GaN5Sr6 [P63/mcm, No. 193] / SevenNet-l3i5+D3(BJ) (machine-learned potential) / volume: 20.6 Å³/atom [experimental value: volume = 20.85 Å³/atom (173 K, diffraction)]
HfNb2O9Pb3 [Cmmm, No. 65] / DFT-PBE (remark: doubtful: it includes the strain energy of another functional's geometry) / formation energy: -2.22 eV/atom
BiO3Ru [Pm-3m, No. 221] / hybrid DFT (HSE06) / computed band gap: 0.00 eV
BCoFe [Ima2, No. 46], -3% (001) biaxial strain / DFT-PBE / computed band gap: 0.00 eV
ordered W0.5Mo0.5Si2 [Cmme, No. 67] / optB88-vdW / volume: 14.0 Å³/atom
KCu2NbSe4 [Ama2], -1.6% biaxial strain in the (001) plane / DFT (r2SCAN) (remark: doubtful) / electron effective mass: 1.48 m_e
Se4TaW [P-3m1, No. 164], -0.5% (0001) biaxial strain / r2SCAN+D3(BJ) / volume: 21.2 Å³/atom
orthorhombic ZnGeN2 [Pna21] / GLLB-SC / computed band gap: 3.06 eV [experimental value: band gap = 3.4 eV (direct)]
Cd4Mg2SeTe5 [Pmm2, No. 25] / GLLB-SC / computed band gap: 2.14 eV
Al2InN3 [Cmc21, No. 36] / DFT-PBEsol / electron effective mass: 0.25 m_e
CsCl-type AgSc / SevenNet-l3i5 (machine-learned potential) / volume: 20.4 Å³/atom [experimental value: volume = 19.86 Å³/atom (diffraction)]
Li6S8SiW [P-42m, No. 111] / DFT-PBE / density: 1.936 g/cm³ / mean distance to the nearest neighbour: 2.279 Å / lattice constant a: 6.055 Å / lattice constant c: 11.93 Å / mean distance from the Si site to its 4 nearest neighbours: 2.150 Å
Zr3Bi [P63/mmc] / DFT (r2SCAN) / volume: 23.0 Å³/atom
ordered Zr5Al0.5Ga0.5Si3 [P-31m, No. 162] / DFT (r2SCAN) / density: 5.865 g/cm³ / mean distance to the nearest neighbour: 2.755 Å / lattice constant a: 8.240 Å / lattice constant c: 5.670 Å / mean distance from the Si site to its 9 nearest neighbours: 2.900 Å
ordered TaAs0.5P0.5 [Imm2, No. 44], under uniaxial strain of -0.5% in the [010] direction / DFT-PBE / computed band gap: 0.00 eV
Zn5S2Se3 [I-4m2], +1.5% biaxial strain in the (100) plane / PBE+D3(BJ) / volume: 21.6 Å³/atom
Mn3Sn2V3 [P-6m2, No. 187] / PET-OMat-S (machine-learned potential) / shear modulus (Hill average): 52.55 GPa / Young's modulus (Hill average): 135.2 GPa / elastic constant C11: 162.0 GPa / elastic constant C12: 77.37 GPa / elastic constant C13: 61.16 GPa / elastic constant C33: 232.2 GPa
ThRu3Si2 [P6/mmm] / AM05 / computed band gap: 0.00 eV
CaPrMn2O6 [Pmn21] / PBE+U / formation energy: -2.75 eV/atom
SnSSe, sheet / HSEsol / computed smallest direct gap: 2.138 eV
InB4Sb5 [R3m] / DFT-PBE / formation energy: 0.42 eV/atom
AsMo [P63/mmc, No. 194] / r2SCAN+rVV10 / density of states within about 0.2 eV of the Fermi level: 0.453 states/eV per atom
Cr2O4Si [Fddd, No. 70], under uniaxial strain of +1.5% in the [001] direction / DFT (LDA) / largest spin moment on one atom: 3.508 μB
Mo2N3Ti [P63/mmc, No. 194] / DFT (r2SCAN) / computed band gap: 0.00 eV
Br2CaCsI [P4/mmm, No. 123] / DFT-PBE (remark: doubtful) / hole mass (harmonic mean over directions): 1.247 m_e
GeSi4C5 [Cm] / GFN1-xTB (tight binding) / electron effective mass: 0.41 m_e
ordered W0.5Mo0.5 [Cmmm, No. 65], -4.5% (001) biaxial strain / DFT-PBEsol / lattice constant a: 2.997 Å / lattice constant b: 4.245 Å / lattice constant c: 4.628 Å / density: 15.78 g/cm³ / mean distance to the nearest neighbour: 2.598 Å / shortest distance from Mo to its first shell of neighbours: 2.598 Å
ScSi2V [Pmc21, No. 26], under uniaxial strain of +3% in the [001] direction / PET-MAD-S 1.6 (machine-learned potential) / volume: 15.5 Å³/atom
BeSeTeZn [P3m1, No. 156] / DFT-PBEsol / volume: 22.3 Å³/atom
AlGa2N6Y3 [Cm, No. 8] / PBE0@PBE / computed smallest direct gap: 3.731 eV
N2OTi2Zr [I4mm, No. 107] / DFT-PBEsol / elastic constant C33: 522.8 GPa / elastic constant C44: 95.23 GPa / Poisson's ratio (Hill average): 0.271 / longitudinal speed of sound in a polycrystal: 8.409 km/s / transverse speed of sound in a polycrystal: 4.713 km/s / elastic Debye temperature: 717.4 K
PtFe3 [P4/mmm] / DFT-PBEsol (remark: without LO-TO splitting) / highest zone-center phonon: 281 cm-1